Computed values

Task: estimate the DFT (PBEsol) result for K2Mg3PbP4 (space group C222) (remark: doubtful).
Answer: ⟨ε∞⟩ 8.753 and isotropically averaged refractive index n(λ → ∞) 2.959

Task: estimate the hybrid DFT (HSE06) result for LaScGa2 (space group P4/mmm) (uniaxial [001] strain of +0.5%).
Answer: frequency of the lowest Γ-point optical mode (negative values denote imaginary frequencies) 85.40 cm^-1

Task: estimate the DFT (PBEsol) result for BiAlTe3 (space group P21/m) (remark: without LO-TO splitting).
Answer: highest phonon wavenumber at q = 0 (without LO–TO splitting) 381 cm^-1

Task: estimate the DFT (r2SCAN) result for normal spinel magnesium aluminum oxide (uniaxial [110] strain of +0.8%).
Answer: volume per atom 9.4 Å^3/atom
In the lab, unstrained MgAl2O4 (Fd-3m) shows a volume of 9.42 Å³/atom (diffraction).

Q: What does DFT (r2SCAN) give for TaAg2Al3 (space group P4mm) (remark: without LO-TO splitting)?
A: The highest phonon wavenumber at q = 0 (without LO–TO splitting) is 300 cm^-1.

Task: estimate the DFT (PBEsol) result for potassium plumbate (space group Cmc21).
Answer: frequency of the lowest Γ-point optical mode (negative values denote imaginary frequencies) 71.99 cm^-1, direction-averaged lattice contribution to the thermal conductivity at 300 K 1.623 W m-1 K-1 and average lattice thermal conductivity of the isotopically pure crystal at 300 K 1.626 W m-1 K-1

Q: What does r²SCAN+D3(BJ) give for Ba2Sc2Ag2S4TeSe (space group Amm2) (remark: doubtful)?
A: The ⟨ε∞⟩ is 7.054 and the isotropically averaged refractive index n(λ → ∞) is 2.656.

Q: What does SOGGA give for AuSn2 (space group R-3m) ([11-20], [0001] shear strain component = +2.25%) (remark: without LO-TO splitting)?
A: The highest phonon wavenumber at q = 0 (without LO–TO splitting) is 118 cm^-1.

Task: estimate the DFT (r2SCAN) result for SrMgPO4F (space group C2/c).
Answer: conduction-band effective mass 0.46 m_0

Task: estimate the DFT (PBEsol) result for CaLaSi2 (space group Pmc21).
Answer: density of states N(E) averaged over approximately EF ± 0.2 eV 0.718 states/eV per atom, Hill shear modulus 43.41 GPa, Young's modulus (Voigt–Reuss–Hill average) 107.1 GPa, Poisson's ratio (Voigt–Reuss–Hill average) 0.234, polycrystalline longitudinal sound velocity 5.528 km/s and isotropic aggregate VS 3.258 km/s

Q: What does DFT (r2SCAN) give for Sr2Hf3O8 (space group C2/m) (at 4.5 GPa) (remark: without LO-TO splitting)?
A: The highest phonon wavenumber at q = 0 (without LO–TO splitting) is 683 cm^-1.

Q: What does PET-OMat-S (machine-learned potential) give for MgHg4Se4Te (space group I-4m2) (+3.6% (001) biaxial strain)?
A: The strain energy is 8.884 meV/atom and the mean biaxial stress (tension positive) is 1.238 GPa.